Calculated properties

- monoclinic LiSr3GaAs2S2 [No. 10]: HSE06 theoretical VBM–CBM gap 1.20 eV
- monoclinic NaNi12Zn2In25 [No. 3]: r2SCAN theoretical VBM–CBM gap 0.00 eV
- monoclinic Ca2MnSnO6 [No. 14]: r2SCAN+U net spin moment 0.30 μ_B/atom
- inverse perovskite Ba3PbO: r2SCAN+rVV10 net spin moment 0.00 μ_B/atom
- MgAl2Te4 [I-4], against: water: G0W0 from r2SCAN theoretical fundamental band gap from G₀W₀ 3.54 eV
- Tl2CS3 [C2/c]: r2SCAN+rVV10 mass per unit volume 6.04 g/cm3, E_compound − E_competing phases 90 meV/atom, atomisation energy per atom 3.74 eV/atom
- Ti5Te4 [I4/m]: r2SCAN net spin moment 0.00 μ_B/atom
- monoclinic Ba5Sn2O9 [No. 5]: HSE06 theoretical smallest direct band-gap energy Eg,dir 4.31 eV
- monoclinic Cd4(OH)S3Cl [No. 11], (001) slab: band alignment in G0W0 (on r2SCAN's bands) quasiparticle ionisation energy (IE) from G_0W_0 8.21 eV, E_vac − E_CBM (G0W0, most stable face) 5.48 eV
- BaTi2O5 [C2]: HSE06 atomic volume 12.7 Å^3/atom; vs lab value: volume 12.70 Å³/atom (293 K, diffraction)
- tetragonal SrNiBN [No. 129]: r2SCAN ΔEf -0.83 eV/atom
- orthorhombic BaHfSe3 [No. 62]: r2SCAN ΔEf -1.90 eV/atom
- tetragonal MgNi4As2 [No. 136], (101) slab, without spin polarization: r2SCAN work function Φ 4.35 eV
- scheelite-type NaBiMo2O8 [No. 82]: HSE06 with spin-orbit coupling offset of the lowest direct bandgap above the fundamental bandgap (HSE06 hybrid functional with spin–orbit interaction) 0.47 eV, spin–orbit lowering of the HSE06 gap Eg 0.38 eV
- orthorhombic Cu6PtO8 [No. 71]: r2SCAN atomic volume 11.4 Å^3/atom
- rhombohedral HfSnO3 [No. 148]: HSE06 theoretical VBM–CBM gap 3.30 eV